First-principles data

We ran PET-OMAD-S (machine-learned potential) on La3SbAs2 [Immm] (remark: without LO-TO splitting) and found that its top zone-centre optical mode is 145 1/cm.

When CuGeP$_2$ [I$\bar{4}$2d] (+2% biaxial strain in the (001) plane) is calculated with r2SCAN, the lowest q = 0 optical phonon frequency ν$_{opt}$ (minus sign if imaginary) is 107.4 1/cm.

When V$_2$InYO$_8$ [I$\bar{4}$] is calculated with PBEsol, the formation enthalpy is -2.55 eV per atom.

We ran BLYP on Sb$_2$O$_2$S [Pnnm] (remark: doubtful: it includes the strain energy of another functional's geometry) and found that its formation enthalpy is -0.77 eV per atom.

We ran PBEsol on ZnSiN2 [I-42d] and found that its hole effective mass m$_h$* harmonically averaged over directions is 1.183 m_0, its G$_{Hill}$ is 120.3 GPa, its VRH Young's modulus is 303.4 GPa, its elastic tensor component C$_{11}$ is 314.4 GPa and its elastic tensor component C$_{12}$ is 148.9 GPa.

When Ba2AlIn3O8 [P3] is calculated with r2SCAN, the hole effective mass m$_h$* harmonically averaged over directions is 1.014 m_0 and the highest Γ-point phonon frequency of the simulation cell is 909.3 1/cm.

We ran MACE-MPA-0 (machine-learned potential) on PbHfO3 [R3m] and found that its formation enthalpy is -2.74 eV per atom.

When Zr2VS2Se4 [P3m1] is calculated with r2SCAN+D3(BJ), the lowest q = 0 optical phonon frequency ν$_{opt}$ (minus sign if imaginary) is -197.0 1/cm.

We ran r2SCAN on C54-TiSi$_2$ (+0.8% biaxial strain in the (100) plane) and found that its volume is 14.2 Å³/atom. In experiments on unstrained TiSi2 (Fddd), the volume is 14.14 Å³/atom (diffraction).

We ran r2SCAN on ZnSiSbAs [I212121] and found that its avg. distance from Sb to its 4 NNs is 2.578 Å.

When NbVS3Te [P3m1] is calculated with MS-B86bl, the magnetization M is 0.15 μB per atom.

We ran r2SCAN on Al$_4$CdRu$_3$ [Pmmm] and found that its formation enthalpy is -0.52 eV per atom.